First-principles data

Crystal; Space group; Case; Theory; Remark; Result; measured
MgSc4ZnO8; R3m, rhombohedral; substitutional B impurity at the Zn site, substitution level 1/4; r²SCAN+rVV10; -; "calculated largest spacing between adjacent energy levels near the Fermi level 4.496 eV; calculated occupied-unoccupied gap 0.000 eV"; -
calcium orthostannate (Ca2SnO4); Pbam, orthorhombic; substitutional C impurity at the O site (5-fold site), substitution level 1/32; HSE06; -; "calculated largest spacing between adjacent energy levels near the Fermi level 2.558 eV; calculated occupied-unoccupied gap 2.558 eV; net μ_spin per cell 2 Bohr magnetons; maximum local spin moment 1.206 Bohr magnetons"; undoped Ca2SnO4 (Pbam): band gap = 5.05 eV
yttrium scandate (YScO3); Imma, orthorhombic; substitutional Ba impurity at the Y site, 25% Ba doping; DD-r²SCANH; -; "calculated largest spacing between adjacent energy levels near the Fermi level 3.929 eV; calculated occupied-unoccupied gap 2.173 eV; net μ_spin per cell 1 Bohr magnetons; maximum local spin moment 0.806 Bohr magnetons"; YScO3 (phase not stated): band gap = 5.8 eV (film, co-sputtered on Ge)
MgCd2Zn5O8; Pm; neutral O vacancy (site 3 of 8), 32-atom cell; PBEsol; -; "calculated largest spacing between adjacent energy levels near the Fermi level 1.044 eV; calculated occupied-unoccupied gap 1.044 eV"; -
Ta4Pt5Ge5; P1, triclinic; substitutional Si impurity at the Ge site (9-fold site), substitution level 1/10; AM05; -; "calculated largest spacing between adjacent energy levels near the Fermi level 1.029 eV; calculated occupied-unoccupied gap 1.029 eV"; -
NaTlO2; P6_3/mmc, hexagonal; neutral vacancy on the O sublattice, supercell of 32 atoms; HSEsol; -; "calculated largest spacing between adjacent energy levels near the Fermi level 1.052 eV; calculated occupied-unoccupied gap 1.052 eV"; -
Hf2Zr2S7Se; P3m1; P substituting for S (site 1 of 7), 1 in 28; DD-RSH-CAM; doubtful: a hybrid seldom loses a moment, so this one has probably kept a false state from its start; "calculated largest spacing between adjacent energy levels near the Fermi level 0.942 eV; calculated occupied-unoccupied gap 0.000 eV; net μ_spin per cell 0.000 Bohr magnetons; maximum local spin moment 0.000 Bohr magnetons"; -
Ga3Al2P3Sb2; Cm, monoclinic; -; HSE06; -; "calculated largest spacing between adjacent energy levels near the Fermi level 0.973 eV; calculated occupied-unoccupied gap 0.973 eV"; -
monoclinic Cu2SiS3; Cc, monoclinic; substitutional Sb impurity at the Si site, 25% Sb doping; PBEsol; -; "calculated largest spacing between adjacent energy levels near the Fermi level 1.247 eV; calculated occupied-unoccupied gap 0.000 eV"; undoped Cu2SiS3 (Cc): band gap = 2.56 eV (powder)
selenium(IV) oxide (SeO2); Pmc2_1, orthorhombic; substitutional Al impurity at the Se site (site 2 of 2), substitution level 1/8; MS0; doubtful; calculated largest spacing between adjacent energy levels near the Fermi level 2.216 eV; -
akimotoite (magnesium metasilicate); R-3, rhombohedral; -; HSE06; -; "calculated largest spacing between adjacent energy levels near the Fermi level 8.186 eV; calculated occupied-unoccupied gap 8.186 eV"; MgSiO3 (enstatite, Pbca): band gap = 8.8 eV (300 K, normal-incidence specular reflectance)
orthorhombic Ca3Mn2O7; Cmc2_1, orthorhombic; -; r²SCAN+rVV10; not the ground state; "calculated largest spacing between adjacent energy levels near the Fermi level 1.066 eV; calculated occupied-unoccupied gap 1.066 eV"; band gap = 1.29 eV (polycrystal, 295 K, diffuse reflectance)